| Compound | Symmetry | Case | experimental value | Method | Remark | Result |
|---|---|---|---|---|---|---|
| monoclinic AgAlCd2Se4 | Cm, #8 | - | - | LAK | doubtful: it includes the strain energy of another functional's geometry | formation energy -0.72 eV per atom |
| ZrTa7 | P4/mmm | - | - | DFT-PBEsol | - | calculated band gap 0.00 eV |
| tetragonal ordered K0.5Na0.5AlGe | P4mm, #99 | at a pressure of 2 GPa | - | DFT-PBEsol | - | change in volume -6.146 % |
| trigonal CdCl6Sn | P312, #149 | - | - | DFT-PBEsol | - | formation energy -0.98 eV per atom |
| HgCd2SnS4 | Cmmm | - | - | DFT-r2SCAN | - | density 6.540 g/cm³; mean distance to the nearest neighbour 2.760 Å; lattice constant a 7.827 Å; lattice constant b 11.08 Å; lattice constant c 3.936 Å; mean distance from the Cd site to its 6 nearest neighbours 2.774 Å |
| hexagonal Al3Pt | P63/mmc, #194 | - | - | DFT-PBEsol | - | formation energy -0.50 eV per atom |
| orthorhombic As5Ga6InSb2 | Imm2, #44 | - | - | DFT-r2SCAN | - | lattice constant a 4.141 Å; lattice constant b 4.150 Å; lattice constant c 41.09 Å; density 5.415 g/cm³; mean distance to the nearest neighbour 2.521 Å |
| monoclinic AsBiCl2Te2 | Cm, #8 | - | - | HSE06+D3(BJ) | - | calculated smallest direct gap 1.383 eV |
| Lu2Zr2S7 | Fd-3m | - | - | CAM-B3LYP | - | calculated band gap 4.04 eV |
| monoclinic ordered Cu2Zn0.5Hg0.5GeSSe3 | Cm, #8 | (001) biaxial strain, ε = -1.5% | - | GAM | - | volume 23.3 Å³ per atom |
| rhombohedral AsB2N | R3m, #160 | - | - | BEEF-vdW | - | density of states within about 0.2 eV of the Fermi level 0.045 states/eV per atom |
| hexagonal Al3MnNiPtZr3 | P-6, #174 | - | - | HISS | - | volume 16.3 Å³ per atom |
| monoclinic Pt2Se6Sn | C2/m, #12 | - | - | PET-MAD-S 1.6+D3(BJ) (machine-learned potential) | - | bulk modulus 39 GPa |
| monoclinic Ag2Co2Ru3 | Cm, #8 | - | - | DFT-HSE06 | doubtful: it relaxed to a cell whose proportions differ from the given one's by over 8% | formation energy 0.29 eV per atom |
| K2NiF4-type Ca2O4Si | I4/mmm, #139 | at a pressure of 4 GPa | Ca2O4Si (P21/c) at ambient pressure: volume 12.32 Å³/atom (diffraction) | rigid-ion Morse (force field) | - | volume 10.8 Å³ per atom |
| double perovskite GeLa2MgO6 | - | - | - | evGW0@PBEsol | - | calculated smallest direct gap 7.950 eV |
| K2NiF4-type La2NiO4 | - | - | La2NiO4 (phase not stated): ordered moment 1.68 μB (for Ni, neutron diffraction) | DFT-r2SCAN | not the ground state | density of states within about 0.2 eV of the Fermi level 0.035 states/eV per atom; spin polarisation near the Fermi level 39.34 %; largest spin moment on one atom 1.659 μB |
| tetragonal O2Si | I41/amd, #141 | uniaxial strain ∥ [100]: -0.5% | unstrained O2Si (P3221): volume 12.56 Å³/atom (298 K, diffraction) | DFT-PBEsol | - | volume 20.1 Å³ per atom |
| IrNi3Au6Al2 | P3m1 | - | - | PET-OMat-S (machine-learned potential) | - | elastic constant C11 154.4 GPa; elastic constant C12 157.6 GPa; elastic constant C13 98.35 GPa; elastic constant C33 132.2 GPa; elastic constant C44 28.32 GPa |
| tetragonal Hf2Pd12ScTi | I4/mmm, #139 | uniaxial strain ∥ [100]: -1.5% | - | DFT-r2SCAN | - | density of states within about 0.4 eV of the Fermi level 0.150 states/eV per atom; energy relative to the unstrained cell 2.836 meV/atom; uniaxial stress, positive in tension -4.009 GPa |
| monoclinic AsBa2GeSb | P21/m, #11 | - | - | TASK | doubtful: the gap is so narrow that the bands may be crossed or inverted | calculated smallest direct gap 0.085 eV |
| beta-oxygen (O) | - | - | - | DD-r2SCANH | - | calculated band gap 10.40 eV |
| monoclinic CS8Si3 | C2, #5 | - | - | DD-PBE0 | - | calculated band gap 3.77 eV |
| Mo3S5Se | R3 | - | - | r2SCAN+rVV10 | doubtful | hole mass (harmonic mean over directions) 1.190 m_e |
| rhombohedral Al7P4Sb3 | R3m, #160 | - | - | DFT-PBEsol | - | volume 24.0 Å³ per atom |
| cubic AsCu3S4 | P-43m, #215 | - | AsCu3S4 (Pmn21): volume 18.37 Å³/atom (diffraction) | PET-MAD-S 1.6 (machine-learned potential) | - | volume 22.5 Å³ per atom |
| Ti3Ir | Immm | - | - | DFT-r2SCAN | - | density of states within about 0.2 eV of the Fermi level 0.984 states/eV per atom; mean Fermi velocity 2.908 10⁵ m/s; shear modulus (Hill average) 83.56 GPa; Young's modulus (Hill average) 215.3 GPa; energy relative to the Pm-3n structure -2.04 meV/atom; Poisson's ratio (Hill average) 0.288 |
| HfNb3In2 | P1 | -1% biaxial strain in the (001) plane | - | DFT-r2SCAN | - | density of states within about 0.4 eV of the Fermi level 0.714 states/eV per atom; energy relative to the unstrained cell 2.676 meV/atom; mean in-plane stress, positive in tension -2.234 GPa |
| rhombohedral MgNi9Y2 | R3m, #160 | +1.5% (10-10) biaxial strain, out-of-plane dimension fixed | - | DFT-PBEsol | - | magnetic moment 0.14 μB per atom |
| ScPt5In2 | I4/mmm | - | - | DFT-r2SCAN | - | lattice constant a 4.138 Å; lattice constant c 15.63 Å; density 15.51 g/cm³; mean distance to the nearest neighbour 2.813 Å; shortest distance from In to its first shell of neighbours 2.802 Å; longest distance from In to its first shell of neighbours 2.929 Å |
| antifluorite CMg2 | - | (001) biaxial strain, ε = -2.25% | - | PET-MAD-S 1.6 (machine-learned potential) | - | energy relative to the unstrained cell 12.15 meV/atom; mean in-plane stress, positive in tension -6.749 GPa |
| tetragonal Ag3Ti5 | P4/mmm, #123 | - | - | DFT-PBEsol | without LO-TO splitting | highest zone-center phonon 296 cm⁻¹ |